{"compound": "YZrPt4", "space_group": "F-43m", "system": "at 15 GPa", "method": "SevenNet-l3i5 (machine-learned potential)", "volume per atom [Å³/atom]": 17.3}
{"compound": "antiferrodistortive EuTiO3", "method": "DFT (PBEsol)", "volume per atom [Å³/atom]": 11.6, "observed": "EuTiO3 (Pm-3m): volume = 11.91 Å³/atom (diffraction)"}
{"compound": "beta-SiC", "system": "+3% axial strain in the [110] direction", "method": "DFT (PBEsol)", "volume per atom [Å³/atom]": 10.6, "observed": "unstrained SiC (F-43m): volume = 10.35 Å³/atom (diffraction)"}
{"compound": "La2AlInGeSi", "space_group": "Imm2", "system": "-1.5% uniaxial strain along [100]", "method": "DFT (PBEsol)", "volume per atom [Å³/atom]": 23.6}
{"compound": "MnRu6Al", "space_group": "P4/mmm", "method": "DFT (PBE)", "volume per atom [Å³/atom]": 13.7}
{"compound": "TiMoC", "space_group": "P3m1", "method": "DFT (PBEsol)", "volume per atom [Å³/atom]": 12.3}
{"compound": "MgZrO3", "space_group": "C2/m", "method": "SevenNet-0 (machine-learned potential)", "volume per atom [Å³/atom]": 13.5}
{"compound": "ordered Si0.25Ge0.75O2", "space_group": "Immm", "system": "(001) in-plane biaxial strain of -1.5%", "method": "DFT (PBEsol)", "volume per atom [Å³/atom]": 8.8}
{"compound": "Zn3SeTe2", "space_group": "P3m1", "method": "DFT (PBE)", "volume per atom [Å³/atom]": 27.5}
{"compound": "LaAgSeTe", "space_group": "P21/c", "method": "SevenNet-0+D3(BJ) (machine-learned potential)", "volume per atom [Å³/atom]": 25.5}
{"compound": "ReO2", "space_group": "P4_2/mnm", "method": "PET-OMat-S (machine-learned potential)", "volume per atom [Å³/atom]": 11.0, "observed": "ReO2 (Pbcn): volume = 10.41 Å³/atom (diffraction)"}
{"compound": "MgCu2-type SrAl2", "space_group": "Fd-3m", "method": "r2SCAN meta-GGA", "volume per atom [Å³/atom]": 23.6}